Computed values

In<sub>2</sub>SbBi in P4mm was studied in PBE+D3(BJ), where its formation energy from the elements equals 0.00 eV/atom. TiGeO<sub>4</sub> in Cmmm (under an applied pressure of 2.5 GPa) was studied in CHGNet 0.3.0 (machine-learned potential), where its V/N equals 10.1 A^3/atom. Mn6RuPtN2 in P4/mmm was studied in GGA-PBEsol (remark: doubtful), where its V/N equals 11.0 A^3/atom. ordered ZnGa<sub>1.5</sub>Al<sub>0.5</sub>O<sub>4</sub> in R-3m ((0001)-plane biaxial strain: -1.5%) was studied in GGA-PBEsol, where its harmonic average of the effective mass of holes over crystal directions equals 1.899 m_e, its strain energy per atom equals 6.078 meV atom⁻¹ and its ⟨σ<sub>∥</sub>⟩ (tension positive) equals -6.197 GPa. LaCaNaBr<sub>6</sub> in P312 was studied in PET-MAD-S 1.6 (machine-learned potential), where its min. optical phonon freq. at Γ (imag. as negative) equals 40.43 cm⁻¹. Within WC+SOC, PbF2 in Fm-3m (-1.2% biaxial strain in the (001) plane) (remark: doubtful) is found to have a harmonic average of the effective mass of holes over crystal directions of 4.746 m_e. Within r²SCAN, TlSr in Pm-3m is found to have a mean density of states in a window of roughly ±0.2 eV centred on E<sub>F</sub> of 0.520 states/eV per atom and a mean Fermi speed of 8.770 10⁵ m/s. BiLiO<sub>3</sub> in R-3 (lattice parameters set to LiNbO<sub>3</sub> values) was studied in revTPSS (remark: doubtful), where its harmonic average of the effective mass of holes over crystal directions equals 1.867 m_e. PdFeSi<sub>4</sub> in R-3m was studied in PET-OMAD-S (machine-learned potential), where its V/N equals 14.0 A^3/atom. Within GFN1-xTB (tight binding), GeSi5 in P3m1 is found to have a C<sub>44</sub> of 39.01 GPa, a VRH Poisson's ratio of 0.275, an empirical-model Hv of 6.640 GPa, a v<sub>L</sub> (polycrystal) of 7.323 km s⁻¹, a transverse wave speed c<sub>T</sub> in a polycrystalline solid of 4.080 km s⁻¹ and a Debye characteristic temperature from elastic data of 480.4 K. orthorhombic SrSnO3 in Pnma was studied in GGA-PBEsol, where its harmonic average of the effective mass of holes over crystal directions equals 1.905 m_e. MgNi<sub>4</sub>Si in P-6m2 was studied in SevenNet-l3i5 (machine-learned potential), where its Voigt–Reuss–Hill shear modulus equals 36.03 GPa, its E<sub>VRH</sub> equals 101.1 GPa, its C<sub>11</sub> equals 260.4 GPa, its C<sub>12</sub> equals 189.0 GPa, its C<sub>13</sub> equals 101.0 GPa and its C<sub>33</sub> equals 277.9 GPa. cubic SrTiO3 in Pm-3m (on the lattice of CaTiO3) was studied in PET-OMat-S (machine-learned potential), where its bulk modulus B equals 201 GPa. As measured, unstrained SrTiO3 (Pm-3m) has a bulk modulus of 168.6 GPa (pulse-echo ultrasonics at ambient conditions). Within r²SCAN, NbTi2W3N6 in P3m1 is found to have a V/N of 10.1 A^3/atom. Within WC, Mn in I4/mmm is found to have a mean density of states in a window of roughly ±0.4 eV centred on E<sub>F</sub> of 1.333 states/eV per atom and a largest single-site spin moment (m<sub>max</sub>) of 1.073 Bohr magnetons. In the lab, Mn (α (A12), I-43m) shows an ordered moment of 0.5 μB (for Mn, 24g1 site). Within PET-MAD-S 1.6 (machine-learned potential), SnSi4C3Ge2 in R3m is found to have a bulk modulus B of 122 GPa.